Within r2SCAN+rVV10, Cs2Ho2HfTe6 [C2/m] is found to have an electron band mass of 0.57 mₑ.
Within DFT (r2SCAN), AuYb2 [No. 62] is found to have a volume per atom of 26.5 Å³/atom. Experiment gives it a volume of 27.98 Å³/atom (diffraction).
MgY2La [No. 71] was studied in DFT (r2SCAN), where its formation enthalpy equals -0.01 eV atom⁻¹.
Pb3Na2Br8 [No. 12] was studied in r2SCAN+rVV10, where its electron effective mass along b equals 0.36 mₑ, its electron effective mass at 3° from the c axis equals 0.44 mₑ and its electron eff. mass (3° off the (100) normal) equals 1.7 mₑ.
ordered KTe0.5Se1.5 [No. 14] was studied in r2SCAN+rVV10, where its electron density-of-states effective mass equals 1.8 mₑ, its electron effective density of states (Nc) at room temperature equals 6.1e+19 cm⁻³, its energy offset of the second conduction band from the first equals 0.00 eV, its hole mass equals 6.7 mₑ, its valence band DOS mass equals 4.4 mₑ and its effective valence band density of states (300 K) equals 2.3e+20 cm⁻³.
C9H14ClNO4S2 [No. 2] was studied in r2SCAN+rVV10 shifted to the HSE06 gap, where its principal index of refraction at λ = 589 nm with vibration direction 57° from c equals 1.62, its real part of the refractive index at 589 nm with the electric field 33° off the b axis equals 1.80 and its principal index of refraction at λ = 589 nm with vibration direction 38° from c equals 1.86.
C19H16ClNO [No. 2] was studied in r2SCAN+rVV10, where its hole effective mass at 6° from [101] equals 0.87 mₑ, its hole effective mass at 22° from [11−1] equals 4.4 mₑ and its hole effective mass at 20° from [1−10] equals 7.1 mₑ.
Ca3Be2(HPO4)2(PO4)2·4H2O [P-1] was studied in DFT (r2SCAN), where its energy offset between the first and second valence bands equals 0.01 eV.
Rb2NpIr3O12 [R-3m] was studied in DFT (r2SCAN), where its 4p-projected electron count per Rb site in the occupied bands equals 6.0, its barycentre of the filled part of the Rb 4p band referenced to the Fermi energy equals -10.11 eV, its 6d-projected electron count per Np site in the occupied bands equals 1.6, its barycentre of the filled part of the Np 6d band referenced to the Fermi energy equals -4.38 eV, its 5f-projected electron count per Np site in the occupied bands equals 3.6 and its barycentre of the filled part of the Np 5f band referenced to the Fermi energy equals -1.98 eV.
Within DFT (r2SCAN), Ga4Pd6La [No. 187] is found to have a nearest-neighbour Pd–Ga distance of 2.53 angstrom and a nearest-neighbour La–Pd distance of 3.22 angstrom.
Within DFT (r2SCAN), NbMnSi [P-62m] is found to have a d ln μ/d ln V of the magnetic moment μ of 1.76 and a bulk modulus of elasticity of 157 GPa.
Within r2SCAN+U+rVV10, Fe2Cs3Cl9 [No. 194] is found to have a first-order pressure coefficient of the electronic gap of -60.8 meV/GPa, a calculated band-gap deformation potential dE_g/d ln V of 1.02 eV, a calculated logarithmic volume derivative of the minimum direct bandgap of 1.02 eV, a d ln μ/d ln V of the magnetic moment μ of 0.02 and a bulk modulus of elasticity of 16.7 GPa.
TaLi2O3 [No. 12] was studied in r2SCAN shifted to the HSE06 gap, where its long-wavelength refractive index equals 2.20, its electronic part of the relative permittivity (ε_el) equals 4.86, its real part of the complex refractive index at 589 nm equals 2.79, its double refraction at long wavelengths equals 0.556, its 589 nm birefringence equals 1.453 and its direct-transition absorption onset at α = 1 × 10⁴ cm⁻¹ equals 2.04 eV.
MgSrTe2 [No. 166] was studied in r2SCAN+rVV10, where its electron density-of-states effective mass equals 1.0 mₑ, its electron effective density of states (Nc) at room temperature equals 2.6e+19 cm⁻³, its energy offset of the second conduction band from the first equals 0.17 eV, its hole mass equals 0.47 mₑ, its valence band DOS mass equals 0.54 mₑ and its effective valence band density of states (300 K) equals 1e+19 cm⁻³.
ZrRb2SiO5 [No. 62] was studied in hybrid DFT (HSE06), where its calculated minimum direct band gap equals 5.31 eV and its calculated band gap including spin-orbit coupling equals 5.31 eV.
(N2H5)2(C6O4Cl2) [No. 14] was studied in r2SCAN+rVV10, where its electron band mass equals 9.80 mₑ.